{"compound": "MoSnW", "space_group": "I4/mmm", "method": "DFT (PBEsol)", "remark": "without LO-TO splitting", "ω_max(Γ) [cm^-1]": 250}
{"compound": "CsSbZn", "space_group": "P6̄m2", "method": "SCAN0", "calculated Eg (direct) [eV]": 1.858}
{"compound": "Cd3Zn2Se2Te3", "space_group": "Imm2", "method": "HSE12+SOC", "calculated Eg (direct) [eV]": 1.495, "direction-averaged hole mass mh (harmonic mean) [m₀]": 0.238}
{"compound": "MoFe2ScN", "space_group": "P4/mmm", "method": "hybrid DFT (HSE06)", "remark": "not the ground state", "net magnetization [Bohr magnetons per atom]": 0.9}
{"compound": "MoN₃Ta₂", "space_group": "R32", "method": "DFT (r2SCAN)", "formation enthalpy [eV atom⁻¹]": -1.0}
{"compound": "AgScZn₂", "space_group": "F4̄3m", "method": "hybrid DFT (HSE06)", "formation enthalpy [eV atom⁻¹]": -0.3}
{"compound": "Pd5AlGe", "space_group": "P4/mmm", "method": "DFT (PBEsol)", "compression modulus [GPa]": 180}
{"compound": "ordered Ba₀.₇₅Sr₀.₂₅Si₂", "space_group": "R32", "method": "PET-OMAD-S (machine-learned potential)", "cell volume per atom [Å^3/atom]": 24}
{"compound": "N", "space_group": "P42/mnm", "system": "at 3 GPa", "method": "CHGNet 0.3.0+D3(BJ) (machine-learned potential)", "remark": "without LO-TO splitting", "ω_max(Γ) [cm^-1]": 2429, "measured": "N2 (Pa-3) at ambient pressure: highest zone-centre phonon = 2328 cm⁻¹ (Raman)"}
{"compound": "ordered Cd₀.₂₅Zn₀.₇₅Se₀.₂₅Te₀.₇₅", "space_group": "Pmm2", "method": "DFT (r2SCAN)", "remark": "without LO-TO splitting", "ω_max(Γ) [cm^-1]": 198}
{"compound": "CaFeOTe", "space_group": "P2₁/m", "system": "using the CaFeOSe cell parameters", "method": "PBE0", "maximum spin magnetic moment on a single atom [μB]": 3.498}
{"compound": "HfMgNiZn", "space_group": "F4̄3m", "system": "using the MgHfPtZn cell parameters", "method": "PBEsol+DMFT", "maximum long-time d-shell magnetic moment in the paramagnetic phase [μB]": 0.099, "largest unscreened (instantaneous) d-shell local moment [μB]": 1.000, "quasiparticle mass renormalization": 1.173}
{"compound": "B₂C₂Mg", "space_group": "Pnnm", "system": "under an applied pressure of 15 GPa", "method": "DFT (r2SCAN)", "wavenumber of the lowest-lying optical phonon at the Brillouin zone centre (negative if imaginary) [cm^-1]": 177.6, "average lattice thermal conductivity at 300 K [W/(m·K)]": 69.00, "directionally averaged lattice thermal conductivity at 300 K without isotope scattering [W/(m·K)]": 79.39}
{"compound": "Ag₂Pd₃PtS₆", "space_group": "P3̄m1", "system": "under an applied pressure of 8 GPa", "method": "DFT (r2SCAN)", "wavenumber of the lowest-lying optical phonon at the Brillouin zone centre (negative if imaginary) [cm^-1]": 73.40}
{"compound": "NZr₂", "space_group": "R3̄m", "method": "PET-OMat-S (machine-learned potential)", "remark": "without LO-TO splitting", "ω_max(Γ) [cm^-1]": 507}
{"compound": "Fe3Ni3SbAs2", "space_group": "P-62m", "method": "SevenNet-0 (machine-learned potential)", "remark": "not the ground state; doubtful: the cell and its end members may not have kept one structure", "enthalpy of mixing ΔH_mix from the P6̄2m end members FeNiAs and FeNiSb [meV per atom]": 17.91}
{"compound": "ClI₃MgRb₂", "space_group": "Immm", "method": "DFT (r2SCAN)", "mean Cl NN distance [Å]": 2.498}
{"compound": "Hf₂N₄RuTi", "space_group": "P2/m", "method": "MACE-MPA-0 (machine-learned potential)", "cell volume per atom [Å^3/atom]": 11}
{"compound": "Pt₂W", "space_group": "I4/mmm", "method": "DFT (r2SCAN)", "calculated E_gap [eV]": 0.0}
{"compound": "Al2SiGeP2", "space_group": "Cm", "method": "DFT (r2SCAN)", "average nearest-neighbor distance around Ge (CN = 4) [Å]": 2.381}
{"compound": "NNiTi₃", "space_group": "Cmcm", "method": "DFT (r2SCAN)", "formation enthalpy [eV atom⁻¹]": -1.1}
{"compound": "As₂Sr₃", "space_group": "P3̄m1", "method": "r²SCAN+D4", "me* [m₀]": 0.43}
{"compound": "Hg₂O₇V₂", "space_group": "C2/m", "method": "DFT (r2SCAN)", "remark": "doubtful: two programs disagree under PBEsol", "unit-cell parameter b [Å]": 9.113}
{"compound": "ordered Zr₀.₂₅Ti₀.₇₅S₂", "space_group": "R3̄m", "system": "under an applied pressure of 3 GPa", "method": "DFT (PBEsol)", "cell volume per atom [Å^3/atom]": 19}
{"compound": "Mo2RhNi", "space_group": "Pmmm", "method": "DFT-LDA", "formation enthalpy [eV atom⁻¹]": -0.1}
{"compound": "PdPtRhSc", "space_group": "Pmmm", "method": "optB88-vdW", "formation enthalpy [eV atom⁻¹]": -0.9}
{"compound": "ordered Ba₀.₅Sr₀.₅La₂CdO₅", "space_group": "I422", "method": "hybrid DFT (HSE06)", "calculated Eg (direct) [eV]": 4.367}
{"compound": "CaP₂Ru₂", "space_group": "I4/mmm", "method": "DFT (PBEsol)", "Debye temperature (elastic) [K]": 495.2}
{"compound": "ordered Sn₀.₃₇₅Ge₀.₆₂₅", "space_group": "R3m", "method": "vdW-DF-C09", "cell volume per atom [Å^3/atom]": 28}
{"compound": "ordered BaMg₀.₅Cd₁.₅Ge₂", "space_group": "C222", "method": "hybrid DFT (HSE06)", "cell volume per atom [Å^3/atom]": 25}
{"compound": "Si2CN4", "space_group": "Aea2", "method": "DFT (r2SCAN)", "wavenumber of the lowest-lying optical phonon at the Brillouin zone centre (negative if imaginary) [cm^-1]": 98.95}
{"compound": "PtRhVW", "space_group": "Pmmm", "method": "HSE12", "density of electronic states g(E) within roughly 0.2 eV on either side of the Fermi level [states/eV per atom]": 0.338, "⟨vF⟩ [10⁵ m/s]": 8.227}